Calculations on CrVO4-type AlPO4 with PBEsol yield an energy of formation of -2.69 eV per atom. In the lab, AlPO4 (phase not stated) shows a formation enthalpy of -1733.8 kJ/mol (single crystal, 298 K).
With mBEEF, we obtain for Sc6Zn6SnPb2 in C2/m (remark: doubtful: it includes the strain energy of another functional's geometry) an energy of formation of -0.46 eV per atom.
Calculations on TaTi5 in P6/mmm with HSE06 yield a calculated band gap of 0.00 eV.
Calculations on V4Al3 in I4/mmm with WC yield a density of states within about 0.2 eV of the Fermi level of 0.618 states/eV per atom.
Calculations on SnGeO3 in P2_1/m with SCAN+rVV10 (remark: doubtful) yield a mean electron mass of 0.49 electron masses.
With MACE-MPA-0 (machine-learned potential), we obtain for Sr2TiBiS6 in R-3 an energy of formation of -1.17 eV per atom.
With PBEsol, we obtain for Na3Ba3As2Bi in P-62m (at 1.5 GPa) a volume of 30.0 Å³ per atom.
With HSE06, we obtain for PbPr2Sc2O7 in I4/mmm a net moment of 0.33 μB per atom.
Calculations on TiMo4Al in C2/m with EAM (force field) yield a volume of 16.1 Å³ per atom.
Calculations on TlIn4I5 in R-3m with WC (remark: without LO-TO splitting) yield a top optical phonon of 105 cm⁻¹.
With PBEsol, we obtain for CsKCa2As2 in P4mm an energy of formation of -0.85 eV per atom.
Calculations on hexagonal close-packed Nb with HISS yield a volume of 18.4 Å³ per atom. Experiment gives Nb (Im-3m) a volume of 17.98 Å³/atom (diffraction).
Calculations on Ti4Mo in R-3m with HSE06 yield a density of states within about 0.2 eV of the Fermi level of 0.542 states/eV per atom, a shear modulus (Hill average) of 51.09 GPa, a Young's modulus (Hill average) of 137.1 GPa, an elastic constant C11 of 209.2 GPa, an elastic constant C12 of 105.0 GPa and an elastic constant C13 of 102.1 GPa.
With MACE-MPA-0 (machine-learned potential), we obtain for Rh2Co in C2/m (-1.5% uniaxial strain along [010]) a volume of 13.2 Å³ per atom.
Calculations on AlGaS2Se in Cmc2_1 ((010) plane strained biaxially by +1.6%, remaining dimensions unchanged) with HSE06+D3 yield a mean electron mass of 0.43 electron masses.
With r²SCAN, we obtain for Fe2Ru9Cu in P4/mmm (+1.5% biaxial strain in the (001) plane) (remark: doubtful) a density of states within about 0.4 eV of the Fermi level of 0.998 states/eV per atom, a spin polarisation near the Fermi level of -6.48 %, a largest spin moment on one atom of 2.739 μB, an energy relative to the unstrained cell of 5.890 meV/atom and a mean in-plane stress, positive in tension of 4.602 GPa.
With r²SCAN, we obtain for Au2CuPd7Sn2 in Cm a density of 12.54 g/cm³, a mean distance to the nearest neighbour of 2.717 Å, a lattice constant a of 8.038 Å, a lattice constant b of 7.910 Å, a lattice constant c of 6.326 Å and a β of the conventional cell of 108.6 °.
Calculations on CdZn2Se3 in P3m1 with r²SCAN yield an energy of formation of -0.79 eV per atom.
With r²SCAN, we obtain for NbRh6Ga in P4/mmm a density of states within about 0.2 eV of the Fermi level of 0.642 states/eV per atom.
With PBEsol, we obtain for Ce2PdIn8 in P4/mmm (at 2 GPa) a net moment of 0.10 μB per atom.
With HSEsol, we obtain for RhPt5 in Cmmm a calculated band gap of 0.00 eV.
Calculations on Ta3Cr2 in I4/mmm ((001) biaxial strain, ε = +1.2%) with r²SCAN yield a calculated band gap of 0.00 eV.
With r²SCAN, we obtain for Cu4GeTe5 in R-3m a density of 7.482 g/cm³, a mean distance to the nearest neighbour of 2.751 Å, a lattice constant a of 3.947 Å, a lattice constant c of 47.60 Å and a mean distance from the Cu site to its 6 nearest neighbours of 2.749 Å.
Calculations on Ta2Cr3Cu in R-3m with r2SCAN-L yield a density of states within about 0.2 eV of the Fermi level of 0.978 states/eV per atom.
With PET-OMat-S (machine-learned potential), we obtain for Sr2ErPt4Al3 in P-4m2 an energy of formation of -0.98 eV per atom.
With PBEsol, we obtain for Sr2CdPBi in Cmc2_1 an onset of strong absorption (10 per μm) of 1.670 eV, a reflectance at 589 nm of 44.65 %, a refractive index at 589 nm of 4.625, an extinction coefficient at 589 nm of 1.334, a refractive index at 193 nm of 1.039 and an extinction coefficient at 193 nm of 1.767.
With rVV10, we obtain for Ir2RhCo4Ni in P4/mmm a density of states within about 0.2 eV of the Fermi level of 1.718 states/eV per atom, a spin polarisation near the Fermi level of -3.71 % and a largest spin moment on one atom of 1.421 μB.
With PET-OMAD-S+D3(BJ) (machine-learned potential), we obtain for Ti2Sn2S7Se in P3m1 a volume of 19.5 Å³ per atom.
With PBEsol, we obtain for NbIrSi in F-43m a mean electron mass of 0.19 electron masses.
With HSE06, we obtain for BaPd2Cd in Pmmn (lattice parameters set to BaPd2Ga values) a calculated band gap of 0.00 eV.
With r²SCAN, we obtain for Ta6NbMo5 in Immm a density of states within about 0.4 eV of the Fermi level of 0.854 states/eV per atom, a shear modulus (Hill average) of 55.42 GPa, a Young's modulus (Hill average) of 153.8 GPa, a Poisson's ratio (Hill average) of 0.388, a longitudinal speed of sound in a polycrystal of 4.714 km/s and a transverse speed of sound in a polycrystal of 2.017 km/s.
Calculations on LuAgO2 in P6_3/mmc (applied [0001]–[1-100] shear of +2.25%) with r²SCAN yield an energy relative to the unstrained cell of 0.172 meV/atom and a shear stress of 0.173 GPa.